Computed values

tetragonal AlFe2Mn (No. 139) / PBEsol / lattice parameter a 3.959 angstrom / c-axis lattice parameter 5.589 angstrom
CdZn2Te3 (P3m1) / r²SCAN / lattice parameter a 4.417 angstrom / c-axis lattice parameter 21.81 angstrom
orthorhombic CoPTe (No. 29) / r²SCAN / lattice parameter a 5.836 angstrom / unit-cell edge length b 5.860 angstrom / c-axis lattice parameter 5.841 angstrom / density 7.232 g/cm^3 / average distance from each atom to its closest neighbor 2.358 angstrom / smallest interatomic separation 2.288 angstrom
trigonal ZnCuRhY3Mg3 (No. 143), zirconium substitutional on yttrium (Zr_Y), 1 out of 9 / r²SCAN / lattice parameter a 7.566 angstrom / c-axis lattice parameter 3.854 angstrom / average distance from the dopant site to its 11 nearest neighbors 3.101 angstrom / volume change per atom -1.425 %
Ga2S2Te, 2D sheet / r²SCAN / lattice parameter a 3.662 angstrom / thickness t measured between outermost atomic centres 6.307 angstrom
Ba6Al2Sb4SO17 (C2/m) / r²SCAN / lattice parameter a 10.16 angstrom / unit-cell edge length b 5.774 angstrom / c-axis lattice parameter 14.36 angstrom
tetragonal ZnPdBaSb2 (No. 129) / PBEsol / lattice parameter a 4.764 angstrom / c-axis lattice parameter 10.74 angstrom / density 7.527 g/cm^3 / average distance from each atom to its closest neighbor 2.884 angstrom / smallest interatomic separation 2.681 angstrom
cubic ZnLi2Si (No. 216), magnesium substitutional on lithium (Mg_Li) (next to 4 Li and 4 Si), 1 out of 16 / r²SCAN / lattice parameter a 6.051 angstrom / average distance from the dopant site to its 8 nearest neighbors 2.678 angstrom / volume change per atom 2.590 %
tetragonal RuCa6O8 (No. 139) / PBEsol / lattice parameter a 6.625 angstrom / c-axis lattice parameter 9.369 angstrom
tetragonal Al3Pd2Co (No. 123) / PBEsol / lattice parameter a 2.903 angstrom / c-axis lattice parameter 9.371 angstrom / density 7.415 g/cm^3 / average distance from each atom to its closest neighbor 2.553 angstrom / smallest interatomic separation 2.472 angstrom
trigonal W3Nb2Si3C8 (No. 156), indium substitutional on niobium (In_Nb) (site 1 of 2), 25% In doping / r²SCAN / lattice parameter a 3.183 angstrom / c-axis lattice parameter 22.50 angstrom / average distance from the dopant site to its 4 nearest neighbors 2.188 angstrom / volume change per atom 0.832 %
trigonal TaHf2S4Te2 (No. 156), antimony substitutional on tantalum (Sb_Ta), 1 out of 4 / rVV10 / lattice parameter a 3.755 angstrom / c-axis lattice parameter 18.52 angstrom / average distance from the dopant site to its 3 nearest neighbors 2.730 angstrom / volume change per atom 3.162 %
TiPdGe (P31m), Mn substituting for Ti, 1 in 9 / r²SCAN / lattice parameter a 6.599 angstrom / c-axis lattice parameter 3.713 angstrom / average distance from the dopant site to its 11 nearest neighbors 2.844 angstrom / volume change per atom 0.174 %
tetragonal SnMgK2Te4 (No. 121) / r²SCAN / lattice parameter a 8.735 angstrom / c-axis lattice parameter 7.321 angstrom
trigonal In2Au (No. 157), platinum substitutional on gold (Pt_Au) (site 1 of 2), 1 out of 9 / PBEsol / lattice parameter a 7.604 angstrom / c-axis lattice parameter 3.897 angstrom / average distance from the dopant site to its 9 nearest neighbors 2.837 angstrom / volume change per atom -1.099 %
rhombohedral SnAu3Sc4 (No. 166) / r²SCAN / lattice parameter a 4.809 angstrom / c-axis lattice parameter 24.43 angstrom / density 9.054 g/cm^3 / average distance from each atom to its closest neighbor 2.869 angstrom / smallest interatomic separation 2.780 angstrom
monoclinic ZnCdMgSe3 (No. 8), indium substitutional on zinc (In_Zn), 1 out of 6 / r²SCAN / lattice parameter a 13.91 angstrom / unit-cell edge length b 4.235 angstrom / c-axis lattice parameter 5.947 angstrom / average distance from the dopant site to its 4 nearest neighbors 2.723 angstrom / volume change per atom 2.282 %
SiN2 (Pa-3) / r²SCAN / lattice parameter a 4.441 angstrom; vs measured: a = 4.437 Å
triclinic Cd6S4SeTe (No. 1), zinc substitutional on cadmium (Zn_Cd) (next to 3 S and 1 Se), 1 out of 24 / r²SCAN / lattice parameter a 4.252 angstrom / unit-cell edge length b 7.347 angstrom / c-axis lattice parameter 11.25 angstrom / average distance from the dopant site to its 4 nearest neighbors 2.428 angstrom / volume change per atom -1.003 %
C40 chromium disilicide (No. 180), manganese substitutional on silicon (Mn_Si), 1 out of 18 / r²SCAN / lattice parameter a 4.398 angstrom / c-axis lattice parameter 6.294 angstrom / average distance from the dopant site to its 10 nearest neighbors 2.518 angstrom / volume change per atom 1.059 %
K2Ca2SbBi (P4mm), Ge substituting for Bi, 1 in 4 / r²SCAN / lattice parameter a 5.363 angstrom / c-axis lattice parameter 8.249 angstrom / average distance from the dopant site to its 9 nearest neighbors 3.587 angstrom / volume change per atom -1.033 %
rhombohedral AgPt3Ca4 (No. 166) / r²SCAN / lattice parameter a 4.966 angstrom / c-axis lattice parameter 24.35 angstrom
lanthanum dibromide, selenium substitutional on bromine (Se_Br) in a sheet, 1 out of 24 / r²SCAN (remark: doubtful: the cells may differ in a second way, such as a distortion that only some of them made, so their differences needn't come from the stated change) / lattice parameter a 4.156 angstrom / thickness t measured between outermost atomic centres 3.855 angstrom / average distance from the dopant site to its 3 nearest neighbors 2.876 angstrom / change in the in-plane area per atom 1.083 %
tetragonal MoHfN (No. 129), zirconium substitutional on hafnium (Zr_Hf), 25% Zr doping / r²SCAN / lattice parameter a 3.185 angstrom / c-axis lattice parameter 7.820 angstrom / average distance from the dopant site to its 5 nearest neighbors 2.267 angstrom / volume change per atom 0.596 %